Simulation summary

formula  space group  case  functional  remark  result  experimental value
MgSrTe<sub>2</sub>  P4/mmm  -  MACE-MPA-0 (machine-learned potential)  -  frequency of the lowest Γ-point optical mode (negative values denote imaginary frequencies) -87.14 1/cm  -
GaLuSrO<sub>4</sub>  I4mm  -  MACE-MPA-0 (machine-learned potential)  -  cell volume per atom 12.6 A^3/atom  -
TiZrSr<sub>2</sub>O<sub>6</sub>  Pmm2  -  HSE06  -  theoretical min. direct gap 4.428 eV  -
NbTaLi<sub>2</sub>O<sub>6</sub>  R3  -2.4% biaxial strain in the (0001) plane  HSE06  -  theoretical min. direct gap 5.110 eV  -
H2SeO3  P1  -  rev-vdW-DF2  -  theoretical min. direct gap 4.383 eV  -
BaH<sub>2</sub>  P6<sub>3</sub>/mmc  -  PBEsol  -  density 4.697 g/cm3; ⟨d<sub>NN</sub>⟩ 2.673 angstrom; a 4.407 angstrom; unit-cell edge length c 5.858 angstrom; minimum nearest-neighbour distance for Ba 2.544 angstrom  BaH2 (orthorhombic, Pnma): density = 4.156 g/cm³
In<sub>3</sub>Ag<sub>7</sub>  P3m1  -2.25% biaxial strain in the (0001) plane, other dimensions held  LDA  doubtful  energy relative to the unstrained structure 15.04 meV per atom  -
L10 CuNi  -  -  LDA  -  frequency of the lowest Γ-point optical mode (negative values denote imaginary frequencies) 202.0 1/cm  -
NaSb  P21/c  -3% uniaxial strain along [100]  PBE  -  theoretical band-gap energy 0.38 eV  unstrained NaSb (P21/c): band gap = 0.82 eV
GaAuLi<sub>2</sub>  F-43m  -  SevenNet-l3i5 (machine-learned potential)  -  cell volume per atom 15.4 A^3/atom  volume = 14.81 Å³/atom (diffraction)
AlMo<sub>2</sub>W  Ama2  -2.4% uniaxial strain along [001]  r2SCAN  -  a 4.955 angstrom; lattice parameter b 7.100 angstrom; unit-cell edge length c 6.860 angstrom; density 11.08 g/cm3; ⟨d<sub>NN</sub>⟩ 2.534 angstrom; shortest bond length from Al to its first coordination sphere 2.724 angstrom  -
K4RuIrO6  C2  -  PBEsol  doubtful: it includes the strain energy of another functional's geometry  formation energy from the elements -1.18 eV/atom  -
CuAu-ordered InAgSe<sub>2</sub>  P-4m2  -  optB88-vdW  -  frequency of the lowest Γ-point optical mode (negative values denote imaginary frequencies) 25.78 1/cm  -
AlSc<sub>5</sub>N<sub>6</sub>  R3  -  PBE  -  density 3.579 g/cm3; ⟨d<sub>NN</sub>⟩ 2.058 angstrom; a 6.313 angstrom; unit-cell edge length c 13.54 angstrom; average of the 4 shortest interatomic distances from the Sc site 2.155 angstrom  -
BaSrTi2O6  I4mm  +1.2% biaxial strain in the (001) plane  r2SCAN  doubtful  harmonic mean of the directional hole effective masses 1.190 m₀  -
Cu<sub>3</sub>Pt<sub>2</sub>Co<sub>3</sub>  P4mm  -  PBE  -  magnetic moment 0.72 μ_B/atom  -
Co<sub>7</sub>Fe  Fmmm  -3% biaxial strain in the (010) plane, other dimensions held  PBE  -  magnetic moment 1.72 μ_B/atom  -
ZrHf<sub>2</sub>S<sub>6</sub>  C2/m  +1% biaxial strain in the (001) plane, other dimensions held  LDA  doubtful  electron band mass 0.59 m₀  -
rhombohedral perovskite NbKO<sub>3</sub>  -  +1% biaxial strain in the (0001) plane  LDA  doubtful  harmonic mean of the directional hole effective masses 1.570 m₀  -
ZnCd<sub>2</sub>S<sub>2</sub>Se  P3m1  -  PET-OMAD-S (machine-learned potential)  -  elastic stiffness c44 18.06 GPa; isotropic Poisson ratio (VRH) 0.348; longitudinal wave velocity of the polycrystalline aggregate 4.166 km s⁻¹; transverse elastic wave velocity in the polycrystal 2.013 km s⁻¹; θ<sub>D</sub>^el 233.8 K  -
PbSi3C2Ge2  Pm  at 20 GPa  PBEsol  -  electronic DOS in a window of about ±0.2 eV centered on the Fermi energy 0.245 states/eV per atom  -
MgPbS2  Pmmn  -  HSE06@PBE  -  theoretical band-gap energy 1.67 eV  -
NbTiHfN<sub>3</sub>  P3m1  -0.8% biaxial strain in the (0001) plane  PBEsol  -  cell volume per atom 10.4 A^3/atom  -
SnSiC<sub>2</sub>  P3m1  -  PET-MAD-S 1.6+D3(BJ) (machine-learned potential)  -  compression modulus 176 GPa  -